Calculated properties

r2SCAN meta-GGA run on SnGeO4 (Pmmm) (remark: doubtful: it includes the strain energy of another functional's geometry) finished: formation energy from the elements = -1.79 eV atom⁻¹
DFT (PBEsol) run on Ge1 O8 Si2 Sn1 (Pm) finished: formation energy from the elements = -2.20 eV atom⁻¹
DFT (PBE) run on Ge1 N4 Si2 (P2_1/m) (remark: doubtful: it includes the strain energy of another functional's geometry) finished: formation energy from the elements = -0.71 eV atom⁻¹
PET-OMat-S (machine-learned potential) run on Cs2Li2Br3Cl (P4mm) finished: formation energy from the elements = -1.85 eV atom⁻¹
MACE-MPA-0 (machine-learned potential) run on spinel FeSc2S4 finished: formation energy from the elements = -1.39 eV atom⁻¹
DFT (PBE) run on rutile VO2 (P4_2/mnm) finished: formation energy from the elements = -2.37 eV atom⁻¹ [expt.: formation enthalpy -713 kJ/mol, or -2.46 eV/atom (tetragonal)]
PBE+D3(BJ) run on S3 Sb2 (Pnma), 2D slab, 1 layer finished: formation energy from the elements = -0.24 eV atom⁻¹
SCAN run on wurtzite InSb (P6_3mc) (remark: doubtful: it includes the strain energy of another functional's geometry) finished: formation energy from the elements = -0.17 eV atom⁻¹ [expt.: InSb (F-43m): formation enthalpy -0.158 eV/atom]
PET-OMat-S (machine-learned potential) run on Ga1 Sb1 V1 (P3_112) finished: formation energy from the elements = 0.00 eV atom⁻¹
r²SCAN+D3(BJ)-ATM run on Ag8 O3 S1 (F-43m) finished: formation energy from the elements = -0.08 eV atom⁻¹
DFT (PBEsol) run on Ru2 Ta1 Ti1 (P4/mmm) finished: formation energy from the elements = -0.52 eV atom⁻¹
PET-OMat-S (machine-learned potential) run on Nb1 P1 Se1 (Immm) finished: formation energy from the elements = -0.73 eV atom⁻¹
DFT-LDA run on Br1 O1 Ti1 (Pmmn) finished: formation energy from the elements = -2.54 eV atom⁻¹
DFT (PBEsol) run on Ca3SnTe4 (Pm-3m) finished: formation energy from the elements = -1.29 eV atom⁻¹
DFT (PBEsol) run on GeSb2Se2Te2 (R3m) (remark: doubtful: it includes the strain energy of another functional's geometry) finished: formation energy from the elements = -0.17 eV atom⁻¹
DFT (PBE) run on Cr1 Te6 V3 (R-3) finished: formation energy from the elements = -0.29 eV atom⁻¹
DFT (PBEsol) run on As2 Ba1 Cu2 (I4/mmm) finished: formation energy from the elements = -0.55 eV atom⁻¹
DFT (PBE) run on Cr1 Mn1 Se2 (P-3m1) (remark: not the ground state) finished: formation energy from the elements = -0.34 eV atom⁻¹
DFT-LDA run on As1 O10 P1 Sb2 (C2) (remark: doubtful: it includes the strain energy of another functional's geometry) finished: formation energy from the elements = -1.83 eV atom⁻¹
revPBE run on alpha-cristobalite SiO2 (P41212) (remark: doubtful: it includes the strain energy of another functional's geometry) finished: formation energy from the elements = -2.66 eV atom⁻¹ [expt.: formation enthalpy -909 kJ/mol (α-cristobalite, 298 K)]
MACE-MPA-0 (machine-learned potential) run on ordered Hf0.5Zr0.5H2 (Imma) (remark: doubtful: it relaxed to a cell whose proportions differ from the given one's by over 8%) finished: formation energy from the elements = -0.59 eV atom⁻¹
r2SCAN meta-GGA run on Ge1 Hf2 O8 Si1 (C2/m) finished: formation energy from the elements = -3.01 eV atom⁻¹
r2SCAN meta-GGA run on S2 Se1 Y3 (Immm) (remark: doubtful: it includes the strain energy of another functional's geometry) finished: formation energy from the elements = -2.18 eV atom⁻¹
MACE-MPA-0 (machine-learned potential) run on MgZn5O6 (C2) finished: formation energy from the elements = -1.77 eV atom⁻¹
TPSS run on FePtNi6 (Fm-3m) (remark: doubtful: it includes the strain energy of another functional's geometry) finished: formation energy from the elements = -0.06 eV atom⁻¹
SevenNet-0+D3(BJ) (machine-learned potential) run on Al1 Ga1 O3 (R-3) finished: formation energy from the elements = -2.54 eV atom⁻¹
DFT (PBEsol) run on spinel LiZnNbO4 finished: formation energy from the elements = -2.33 eV atom⁻¹
r2SCAN meta-GGA run on Mo1 Nb2 S4 Se4 Ta1, 2D slab (remark: doubtful: it includes the strain energy of another functional's geometry) finished: formation energy from the elements = -1.03 eV atom⁻¹
PET-OMAD-S (machine-learned potential) run on Hf2 S3 Se1 Si4 Zr2 (I4mm) finished: formation energy from the elements = -1.26 eV atom⁻¹
DFT (PBE) run on Cl8 Pd1 Pt1 Rb4 (I4/mmm) (remark: doubtful: it includes the strain energy of another functional's geometry) finished: formation energy from the elements = -1.41 eV atom⁻¹
r2SCAN meta-GGA run on Sn3N4 (I-43d) finished: formation energy from the elements = 0.23 eV atom⁻¹
r2SCAN meta-GGA run on Mg1 O4 Sn3, 2D slab finished: formation energy from the elements = -1.62 eV atom⁻¹